Computed values

## Ga$_{4}$Sn$_{3}$O$_{12}$ [C2/m, No. 12]
HSE results
calculated band gap: 3.6 eV

## Hf$_{2}$OsTl(103) slab [P4/mmm, No. 123]
r²SCAN results
surface energy: 1.4 J/m2

## Ag$_{7}$ZnGa$_{7}$ReTe$_{4}$S$_{12}$ [P1, No. 1]
r²SCAN results
density: 5.34 g/cm³
cohesive energy: 3.35 eV/atom

## Ta$_{3}$Al$_{2}$C [P4$_{1}$32, No. 213]
r²SCAN results
density: 11.51 g/cm³
energy above competing phases: -3 meV/atom
cohesive energy: 6.94 eV/atom
states at Fermi level: 0.28 per eV per atom

## YPtGe(100) slab [Pnma, No. 62]
r²SCAN results
work function: 2.5 eV

## Ta$_{2}$OsAu [P4/nmm, No. 129]
r²SCAN results
bulk modulus: 225 GPa

## NiAs-type MgS
HSE results
volume: 18 Å³/atom
experiment: MgS (Fm-3m): volume = 17.61 Å³/atom (diffraction)

## GaB$_{26}$As$_{27}$ [I$\bar{4}$m2, No. 119]
HSE results
calculated least direct gap: 1.14 eV
calculated band gap with spin-orbit coupling: 1.10 eV

## In$_{2}$Se$_{2}$S [R$\bar{3}$m, No. 166]
r2SCAN+rVV10 results
density: 5.70 g/cm³
energy above competing phases: 34 meV/atom
cohesive energy: 3.43 eV/atom

## Zr$_{3}$PS$_{4}$(0001) slab [R$\bar{3}$m, No. 166]
GGA-PBEsol results
surface energy: 0.0 J/m2

## LiHg$_{10}$Zn$_{6}$RuO$_{18}$ [P1, No. 1]
r²SCAN results
calculated band gap: 0.0 eV

## Pt$_{2}$InGa [P$\bar{6}$m2, No. 187]
r²SCAN results
energy of formation: -0.6 eV/atom

## W8Se11S14 [P-3]
r2SCAN+rVV10 results
shear modulus: 28 GPa
Young's modulus: 70 GPa

## Yb$_{6}$Cu$_{22}$Zn [R3m, No. 160]
r²SCAN results
volume: 15 Å³/atom

## Ga$_{4}$Sn$_{3}$Ta$_{3}$S$_{20}$(01$\bar{1}$) slab [P1, No. 1]
r²SCAN results
remark: perhaps lowered by a distortion
surface energy: 0.1 J/m2

## Ba$_{2}$MgH$_{2}$O$_{2}$ [I4/mmm, No. 139], potassium atom occupying a barium lattice site
derived from HSE06, and from the study of a defect (r2SCAN, against HSE06's band edges) results
distance of the dopant's acceptor level from the nearer band edge: 2.05 eV

## PdV2F12 [R-3]
r2SCAN+U+rVV10 results
density: 3.92 g/cm³
energy above competing phases: -16 meV/atom

## Hf5O2N5 [C2/m], (101) surface
r²SCAN results
surface energy: 1.5 J/m2

## Hf$_{4}$TiN$_{5}$ [I4/m, No. 87]
r²SCAN results
shear modulus: 169 GPa
Young's modulus: 420 GPa

## Ge$_{2}$AsTe$_{3}$ [Immm, No. 71]
r2SCAN+rVV10 results
bulk modulus: 60 GPa

## NdTe$_{2}$ [P4/nmm, No. 129]
r2SCAN+rVV10 results
density: 7.22 g/cm³
energy above competing phases: 12 meV/atom
states at Fermi level: 0.18 per eV per atom

## ε1-Cu3Ge [Pmmn], (001) surface
the study of adsorption in HSE06 (starting from r2SCAN's structures) results
adsorption energy of H by HSE06: -0.21 eV
adsorption energy of S by HSE06: -0.54 eV
adsorption energy of H less that of S by HSE06: 0.33 eV

## Sr3MgCdSb2Te2 [R3m]
r2SCAN+rVV10 results
calculated least direct gap: 1.31 eV

## RbPb$_{26}$Se$_{26}$F [Cm, No. 8]
HSEsol results
density: 8.14 g/cm³
energy above competing phases: 20 meV/atom